Calculated properties

## RbGeFBr2 in No. 11, Bi_Ge center, substituted fraction x = 1/6
r2SCAN results
total magnetization of the cell: 1 Bohr magnetons
maximum local spin moment: 0.137 Bohr magnetons

## ordered Mg0.5Zn2.5Hf2(110) surface in No. 123, t_film = 6.9 Å
optPBE-vdW results
density of electronic states g(E) within roughly 0.2 eV on either side of the Fermi level: 0.879 states/eV per atom

## Sr2ZnGa3Al4 in No. 115, neutral Ga_Al center (site 1 of 3), 40-atom supercell
HSE06 results
density of electronic states g(E) within roughly 0.4 eV on either side of the Fermi level: 0.197 states/eV per atom

## BaPbF6 in No. 148
r2SCAN results
effective mass of electrons: 0.80 mₑ

## Cs2LiPO4 in No. 36, neutral H_i center, 32-atom supercell
MS-B86bl results
total magnetization of the cell: 1 Bohr magnetons

## Y3Pt2PdIn2Sn in No. 38
mBEEF results
remark: doubtful
density of electronic states g(E) within roughly 0.2 eV on either side of the Fermi level: 0.462 states/eV per atom

## shandite-type Co3Sn2S2
r2SCAN results
density of electronic states g(E) within roughly 0.4 eV on either side of the Fermi level: 0.367 states/eV per atom
spin polarisation in the vicinity of the Fermi level: 52.82 %
maximum local spin moment: 0.423 Bohr magnetons
lab value: ordered moment 0.28 μB (rhombohedral shandite, single crystal, for Co, 8 K, elastic neutron scattering)

## SnSi2Ge3 in No. 25, neutral Ge_Sn center (site 1 of 2), 24 atoms per supercell, pure elements as reference
r2SCAN+SOC results
ΔEf: -0.28 eV

## ordered MgGeSb0.5As1.5 in No. 5
HSE06 results
ΔH_mix relative to MgGeAs2 (I-42d) and MgGeSb2 (I-42d): 12.76 meV atom⁻¹

## PdCuGaO4 in No. 74, neutral Cu_Pd center, 28-atom supercell
B3PW91 results
computed HOMO-LUMO energy gap ΔEHL: 0.000 eV
total magnetization of the cell: 3 Bohr magnetons
maximum local spin moment: 0.808 Bohr magnetons

## MoPt2Ag(110) surface in No. 123, t_film = 5.9 Å
WC results
remark: doubtful: it includes the strain energy of another functional's geometry
surface energy γ: 2.45 J m-2

## Cd4GaP7 in No. 1, near configuration
PET-OMAD-S (machine-learned potential) results
pair association energy (negative favors association): 0.268 eV